Computed values

r²SCAN predicts that Ti4AuSi4 (No. 12) has a Ti 3d PDOS at EF (states/eV/Ti atom) of 0.87, an Au 5d PDOS at EF (states/eV/Au atom) of 0.12 and a Si 3p PDOS at EF (states/eV/Si atom) of 0.089.
r²SCAN predicts that V12Sn3Si (No. 47) has a per-atom electron population of the occupied Si(3p) states of 3.2 and a centroid of the occupied Si 3p PDOS (EF = 0) of -3.51 eV.
r²SCAN predicts that Hf2Ti3Ir (P63/mmc) has an electronic density of states at the Fermi level N(EF) of 1.22 per eV per atom.
r²SCAN predicts that Cu2Au8Zn (No. 12) has an average volume per atom of 16.2 Å^3/atom.
r²SCAN predicts that Ti3PtC2 (No. 194) has an interband imaginary permittivity ε″ at 0.5 eV of 59, an interband imaginary permittivity ε″ at 0.75 eV of 37, an interband imaginary permittivity ε″ at 1 eV of 29, an interband imaginary permittivity ε″ at 1.25 eV of 22, an interband imaginary permittivity ε″ at 1.5 eV of 22 and an interband imaginary permittivity ε″ at 2 eV of 24.
r²SCAN+rVV10 predicts that TlAg2RuCl8 (No. 10) has a formation enthalpy of -0.81 eV per atom.
As measured, MgZnO2 (alloy, P63mc) has a band gap of 4.5 eV (film). GW (G0W0@r²SCAN) predicts that MgZnO2 (No. 166) has a computed smallest direct band-gap energy Eg,dir of 5.71 eV, a VBM quasiparticle weight Z of 0.79, a quasiparticle residue at the bottom of the conduction band of 0.84, a bandgap calculated with spin–orbit coupling (SOC) of 5.27 eV and a computed direct gap Eg,dir with spin-orbit coupling included of 5.70 eV.
r²SCAN predicts that LaPt2In2 (No. 139) has an average partial charge on lanthanum by Bader partitioning of 1.72 e, an average partial charge on platinum by Bader partitioning of -1.33 e and an average partial charge on indium by Bader partitioning of 0.47 e.
r²SCAN+U+rVV10 predicts that CuUCl6 (C2/m) has a DOS-weighted average of E − E_VBM over occupied Cl 3p states of -3.08 eV.
r²SCAN predicts that VMn2CoIr2Ga2 (P-4m2) has a principal EFG component Vzz at the Ga site of 1.21 ×10²¹ V/m², a Ga-site field-gradient asymmetry parameter of 0.87, an absolute value of the nuclear quadrupole coupling constant of gallium of 5.01 MHz and a highest Ga NQR frequency of 2.80 MHz.
r²SCAN gives CaAg7Al5 (No. 44) a resistivity × MFP, worst axis of 24.9 ×10⁻¹⁶ Ω m².
r²SCAN predicts that Ti3Rh2IrGa3 (P-62m) has a principal EFG component Vzz at the Ga site of 8.06 ×10²¹ V/m², a Ga-site field-gradient asymmetry parameter of 0.12, an absolute value of the nuclear quadrupole coupling constant of gallium of 33.3 MHz and a highest Ga NQR frequency of 16.7 MHz.